DFT results

BaCd2S3 [Cmmm] by PBE => electronic DOS in a window of about ±0.2 eV centered on the Fermi energy 0.084 states/eV per atom
C54 TiSi2 [Fddd, orthorhombic] by r2SCAN => calculated band gap Eg 0.00 eV [lab value: band gap = 0 eV (a metal, no gap)]
bcc Ni by WC => electronic DOS in a window of about ±0.2 eV centered on the Fermi energy 1.714 states/eV per atom, mean Fermi speed 2.601 10⁵ m/s, spin polarization around the Fermi energy -64.53 %, maximum local spin moment 0.570 μ_B [lab value: Ni (Fm-3m): ordered moment = 0.62 μB (for Ni, neutron scattering)]
monoclinic Cd4Mn2Se3Te3 [Pm, monoclinic] by RPBE => maximum local spin moment 4.236 μ_B
PtS2, nanosheet by GFN1-xTB (tight binding) => calculated smallest valence-to-conduction band gap at the same k-point 1.566 eV
rhombohedral InBSbAs [R3m, rhombohedral] by PBE => formation energy from the elements 0.14 eV/atom
orthorhombic WNbO4 [Pmmm, orthorhombic] by PBEsol => calculated band gap Eg 0.00 eV
orthorhombic GeO [Cmc21, orthorhombic] by rev-vdW-DF2 => maximum first-shell O–neighbour separation r_max 1.997 Å
monoclinic SrC2N2S2 [C2/c, monoclinic], uniaxial ε_[010] = -2.4%, ε⊥ = 0 by PBEsol => E_strain 2.210 meV atom⁻¹, σ_uniaxial (tensile > 0) -1.248 GPa
monoclinic EuGa2S2Se2 [Pm, monoclinic], (001)-plane biaxial strain: +1.5% by PBE => maximum local spin moment 6.648 μ_B, E_strain 1.792 meV atom⁻¹, half-trace of the in-plane stress tensor (compression negative) 0.836 GPa
Bi2Te3-type In2Te3 [R-3m], +2.4% biaxial strain in the (0001) plane by PBE+D2 => calculated band gap Eg 0.00 eV [lab value: unstrained In2Te3 (F-43m): band gap = 1.0 eV (298 K)]
monoclinic CrMn3O8 [C2/m, monoclinic], uniaxial strain ∥ [001]: -1.6% by PBE => electronic DOS in a window of about ±0.4 eV centered on the Fermi energy 0.288 states/eV per atom, spin polarization around the Fermi energy -44.97 %, maximum local spin moment 2.528 μ_B, E_strain 0.715 meV atom⁻¹, σ_uniaxial (tensile > 0) -1.635 GPa
rhombohedral ordered Si0.5Sn0.5 [R3m, rhombohedral] by PBE => ρ_calc 4.364 g/cm³, mean nearest-neighbor separation 2.625 Å, length of lattice vector a 4.287 Å, c 52.65 Å, ⟨dNN⟩ (Sn site, 4-fold coordination) 2.628 Å
monoclinic Sn2CGe [Pm, monoclinic], under an applied pressure of 3 GPa by optB88-vdW => atomic volume 20.0 Å³/atom
rhombohedral ZnSnO3 [R32, rhombohedral], relaxed from the R32 structure by rigid-ion Morse (force field) => bulk modulus K 160 GPa
TaMoPt2Se8 [P-6m2] by rev-vdW-DF2 => electronic DOS in a window of about ±0.4 eV centered on the Fermi energy 0.546 states/eV per atom